Calculated properties

We ran DFT (PBEsol) on monoclinic ZnV₂O₆ (#5) (under 10 GPa) and found that its mass per unit volume is 4.837 g/cc, its mean NN distance is 1.732 angstrom, its minimum first-shell distance around Zn is 1.911 angstrom, its first-shell Zn bond distance (max.) is 2.163 angstrom and its volumetric change is -24.06 %. In experiments on ZnV2O6 (C2) at ambient pressure, the density is 4.38 g/cm³ (single crystal, X-ray density).
When MnP-type PtGe (Pnma) is calculated with DFT (PBEsol), the mass per unit volume is 13.74 g/cc, the mean NN distance is 2.487 angstrom, the unit-cell edge length a is 5.742 angstrom, the unit-cell edge length b is 3.710 angstrom, the length of lattice vector c is 6.074 angstrom and the average distance from the Pt site to its 10 nearest neighbors is 2.735 angstrom. When it is measured, a = 5.719, b = 3.697, c = 6.084 Å (diffraction, on the paper's own axes).
When tetragonal Hf₃SnO₈ (#121) is calculated with DFT (PBEsol), the mass per unit volume is 9.839 g/cc, the mean NN distance is 2.031 angstrom, the unit-cell edge length a is 5.042 angstrom, the length of lattice vector c is 10.39 angstrom and the average distance from the Sn site to its 4 nearest neighbors is 1.986 angstrom.
When tetragonal YScAl₂O₆ (#121) is calculated with DFT (PBE), the mass per unit volume is 4.734 g/cc, the mean NN distance is 1.953 angstrom, the unit-cell edge length a is 5.206 angstrom and the length of lattice vector c is 7.348 angstrom.
When monoclinic Ga₅AlPSb₅ (#8) is calculated with DFT (PBE), the mass per unit volume is 4.945 g/cc, the mean NN distance is 2.594 angstrom, the unit-cell edge length a is 16.02 angstrom, the unit-cell edge length b is 4.305 angstrom, the length of lattice vector c is 10.28 angstrom and the ∠(a, c) of the conventional cell is 105.9 degrees.
We ran PBE+D3(BJ) on cubic Se (#221) and found that its mass per unit volume is 6.020 g/cc, its mean NN distance is 2.793 angstrom, its unit-cell edge length a is 2.793 angstrom and its shortest interatomic distance involving Se is 2.793 angstrom. Experiment gives Se (phase not stated) a density of 4.79 g/cm³ (one of several solid forms).
We ran DFT (PBEsol) on trigonal IrRhNiAl₃ (#156) and found that its mass per unit volume is 9.335 g/cc, its mean NN distance is 2.528 angstrom, its unit-cell edge length a is 4.177 angstrom, its length of lattice vector c is 5.118 angstrom and its average distance from the Rh site to its 8 nearest neighbors is 2.559 angstrom.
We ran DFT (PBE) on CuAu-ordered Al₀.₅Ga₀.₅N and found that its mass per unit volume is 4.625 g/cc, its mean NN distance is 1.923 angstrom, its unit-cell edge length a is 3.168 angstrom, its length of lattice vector c is 4.462 angstrom and its average distance from the Al site to its 4 nearest neighbors is 1.907 angstrom.
When orthorhombic GaB₃N₂As₂ (#25) is calculated with rVV10, the mass per unit volume is 3.954 g/cc, the mean NN distance is 1.644 angstrom, the unit-cell edge length a is 3.177 angstrom, the unit-cell edge length b is 6.696 angstrom, the length of lattice vector c is 5.528 angstrom and the average distance from the Ga site to its 2 nearest neighbors is 1.820 angstrom.
We ran DFT (r2SCAN) on triclinic Sn₂GeSiO₈ (#1) and found that its mass per unit volume is 6.303 g/cc, its mean NN distance is 1.865 angstrom, its unit-cell edge length a is 5.395 angstrom, its unit-cell edge length b is 5.401 angstrom and its length of lattice vector c is 9.607 angstrom.
When beta-Ge₃N₄ (#176) (relaxed from P63) is calculated with DFT (PBEsol), the mass per unit volume is 5.246 g/cc, the mean NN distance is 1.837 angstrom, the unit-cell edge length a is 8.057 angstrom, the length of lattice vector c is 3.085 angstrom and the shortest interatomic distance involving Ge is 1.835 angstrom. In the lab, it shows a = 8.028, c = 3.077 Å (β). In the lab, Ge3N4 (phase not stated) shows a density of 5.25 g/cm³ (300 K).
When monoclinic Ta₃WO₈ (#10) is calculated with DFT (PBE), the mass per unit volume is 9.983 g/cc, the mean NN distance is 2.016 angstrom, the unit-cell edge length a is 4.997 angstrom, the unit-cell edge length b is 2.842 angstrom, the length of lattice vector c is 10.01 angstrom and the ∠(a, c) of the conventional cell is 90.22 degrees.